Simulation summary

Within GGA-PBEsol, BaAl2O4 [P6322] (+3% uniaxial strain along [0001], other dimensions held) is found to have a calculated minimum direct band gap of 4.058 eV. When BaAl2O4 (P63) is measured, the optical gap is 6.5 eV (roughly, at 10 K, by ultraviolet excitation spectroscopy, on a powder). Within PET-OMat-S (machine-learned potential), In2 P1 Sb1 [C2/m] is found to have a volume per atom of 25 Å^3/atom. Nb3RuCN2 [Immm] was studied in HSE06 hybrid DFT, where its calculated electronic band gap equals 0.0 eV. zinc germanium nitride [R3m] was studied in rev-vdW-DF2, where its volume per atom equals 12 Å^3/atom. Experimentally, ZnGeN2 (Pna21) has a volume of 11.40 Å³/atom (diffraction). Cd4MgZnSe5Te [Cm] (-3% biaxial strain in the (001) plane) was studied in HSE06 hybrid DFT, where its maximum distance from Se to its first-shell neighbors equals 2.684 Å and its ε_zz (z normal to the (001) plane) equals 3.212 %. N1 W1 Zr1 [P31m] was studied in MN15-L, where its electronic density of states near the Fermi level (within about 0.2 eV) equals 0.309 states/eV per atom. Within MS0, TaMoN2 [P-6] is found to have a ΔH_f of -0.7 eV per atom. Al1 Ir2 Sn2 [P-3m1] was studied in vdW-DF2 (remark: doubtful: it relaxed to a cell whose proportions differ from the given one's by over 8%), where its volume per atom equals 21 Å^3/atom. Ge1 Si4 Sn3 [P2] (+2.4% uniaxial strain along [001], other dimensions held) was studied in DFT-LDA, where its electronic density of states near the Fermi level (within about 0.2 eV) equals 0.041 states/eV per atom. Within PET-OMAD-S (machine-learned potential), beta-CoGa is found to have a volume per atom of 11 Å^3/atom. In experiments on it, the volume is 11.92 Å³/atom (diffraction). MoRh2Al3 [P4/mmm] was studied in DFT-LDA, where its electronic density of states near the Fermi level (within about 0.2 eV) equals 0.707 states/eV per atom. Within GGA-PBEsol, Hf1 N6 Ti4 V1 [P4/mmm] is found to have a C33 of 632.4 GPa, a C44 of 151.8 GPa, a VRH Poisson's ratio of 0.234, a polycrystalline longitudinal sound velocity of 8.661 km s⁻¹, a speed of sound (shear waves, polycrystal) of 5.106 km s⁻¹ and a θ_D from elastic constants of 793.0 K. Hg3 Sn1 Te5 Zn1 [R3m] was studied in r²SCAN+SOC, where its volume per atom equals 36 Å^3/atom. Within HSE06 hybrid DFT, ZrNbMo [I4mm] is found to have a calculated electronic band gap of 0.0 eV. Within GGA-PBEsol, Pd1 Pt5 [C2/m] is found to have an electronic density of states near the Fermi level (within about 0.2 eV) of 1.801 states/eV per atom. Within HSE06 hybrid DFT, Ag1 Co1 Mg2 Zn2 [C2/m] is found to have an electronic density of states near the Fermi level (within about 0.2 eV) of 0.341 states/eV per atom.